First-principles data

Ni6BSi2 (space group P-62m), -0.8% biaxial strain in the (10-10) plane by DFT (LDA) → electronic density of states near the Fermi level (within about 0.2 eV) 0.428 states/eV per atom, strain-induced change in total energy 1.377 meV/atom, average in-plane stress (tensile positive) -2.846 GPa
Hf5TiN6 (space group P2/m, #10) by PET-OMat-S (machine-learned potential) (remark: without LO-TO splitting) → top zone-centre optical mode 541 cm^-1
InGaSe2, sheet by DFT-PBE → conduction-band effective mass 0.16 m_e
LiBiSe2 (space group P4mm, #99) by DFT-r2SCAN (remark: doubtful) → conduction-band effective mass 0.15 m_e
wurtzite InAs, +1% biaxial strain in the (0001) plane by DFT-PBE → lowest Γ-point phonon frequency excluding acoustic modes (imaginary reported as negative) 40.53 cm^-1
HfZrSn2S8 (space group C2/m) by HSE06@PBE → calculated band gap E_g 1.2 eV
AgKBr2 (space group P4/mmm) by PET-MAD-S 1.6 (machine-learned potential) → lowest Γ-point phonon frequency excluding acoustic modes (imaginary reported as negative) -76.18 cm^-1
Ga4PN3 (space group P-43m, #215) by SevenNet-0 (machine-learned potential) → Hill-averaged shear modulus G_H 41.06 GPa, polycrystalline Young's modulus (Hill) 106.8 GPa, second-order elastic constant C11 128.3 GPa, second-order elastic constant C12 69.40 GPa, second-order elastic constant C44 51.27 GPa, Poisson's ratio from the Hill-averaged bulk and shear moduli 0.300
RbBr (space group P63/mmc) by GW (G0W0@PBE) → calculated direct band gap 6.704 eV [experiment: RbBr (rocksalt, Fm-3m): band gap = 7.4 eV]
In5AlP6 (space group Cm, #8) by MACE-MPA-0 (machine-learned potential) → lowest Γ-point phonon frequency excluding acoustic modes (imaginary reported as negative) 60.14 cm^-1
Hf2TiS6, free-standing 2D crystal by DFT-HSE06 → calculated band gap E_g 1.4 eV
YSc2InN4 (space group I-4m2), +2.25% biaxial strain in the (001) plane by SevenNet-l3i5 (machine-learned potential) → volume 13 Å³/atom
CrO (space group P4_2/mmc, #131), +1.6% biaxial strain in the (001) plane by LDA+U → maximum local spin moment 3.391 Bohr magnetons
PbZrBr6, sheet, +3% biaxial strain in its plane by DFT (LDA) → calculated direct band gap 2.683 eV
SnTi2O6 (space group C2, #5), +1.5% biaxial strain in the (001) plane by DFT-PBEsol → volume 19 Å³/atom
Ta2O5 (space group Pmm2, #25) by AM05 → calculated direct band gap 2.701 eV [experiment: Ta2O5 (Amm2): band gap = 4.0 eV (powder, diffuse reflectance)]
KMgP (space group P4/nmm, #129) by DFT-r2SCAN → volume 25 Å³/atom
Cs2BaZrS4 (space group P-3m1, #164) by PET-OMat-S (machine-learned potential) → second-order elastic constant C44 12.16 GPa
KLaTi2O6 (space group Fm-3m, #225) by PET-OMAD-S+D3(BJ) (machine-learned potential) → relative energy E_rel (reference: Amm2 ordering) 10.02 meV/atom
CoIr2 (space group P-3m1, #164), +2% biaxial strain in the (0001) plane by PET-OMat-S (machine-learned potential) → volume 14 Å³/atom
MgGaP2C2 (space group Pmm2, #25) by DFT-PBEsol → ΔH_f 0.2 eV per atom
TiPdSi2 (space group Pmc2_1, #26), -1.2% uniaxial strain along [001] by DFT-PBE → volume 15 Å³/atom
Hf4TiN5 (space group I4/mmm) by vdW-DF → volume 12 Å³/atom
HfNbCN (space group R3m, #160) by PET-MAD-S 1.6 (machine-learned potential) → ΔH_f -1.3 eV per atom